[HSE03] Ge3Si3N8 (Pm), Al substituting for Ge (site 3 of 3), 8.33% Al: theoretical widest DOS gap near the Fermi level EF = 3.884 eV, theoretical occupied-unoccupied gap = 0.130 eV, total spin moment ms of the cell = 1 μB, largest single-site spin moment (m_max) = 0.338 μB
[DFT-PBEsol] ZrTiNbN3 (Imm2), (010) surface, 6.6 Å film: surface energy = 1.51 J/m²
[HSEsol] Si2GeSn (P3m1), (11-20) surface, 8.2 Å film, hydrogen-capped: ionization energy = 5.13 eV
[AM05] O₄PbSi (No. 31): E_form = -1.49 eV/atom
[DFT-PBEsol] ordered In₀.₄Al₀.₆As(100) surface (No. 119), 4.1 Å thick film: surface energy = 0.58 J/m²
[DFT-PBE] ordered Na₀.₅Li₀.₅O₄Cl (No. 38) (remark: doubtful): cell length a = 6.982 Å, c-axis length = 6.914 Å, average distance d_avg from Na to the 8 nearest atoms = 2.609 Å
[DFT (r2SCAN)] NiCO3 (R-3c): largest single-site spin moment (m_max) = 1.717 μB; vs measured: ordered moment = 1.9 μB (for Ni, at 4.5 K, by neutron diffraction, on a powder)
[DFT-PBE] LaNaO₆TiZr (No. 10) (remark: doubtful): me* = 0.75 m_0
[AM05] B2 NiAl (Pm-3m), (110) surface, 4.0 Å film: workfunction = 4.57 eV; vs measured: work function = 4.81 eV (CsCl structure (B2), (110) face, photoemission low-energy cutoff)
[PBEsol+D3(BJ)] FH₃O (No. 62), isolated sheet, 1-layer slab: ionization energy = 8.84 eV
[optB86b-vdW] rock-salt NZr, neutral vacant nitrogen site, cell size N_atoms = 32: density of states N(E) averaged over approximately EF ± 0.4 eV = 0.364 states/eV per atom
[AM05] Cl₆LaY (No. 174), neutral lithium interstitial, 24-atom simulation cell, with respect to the elemental phases (remark: doubtful: it includes the strain energy of another functional's geometry): E_f = -0.13 eV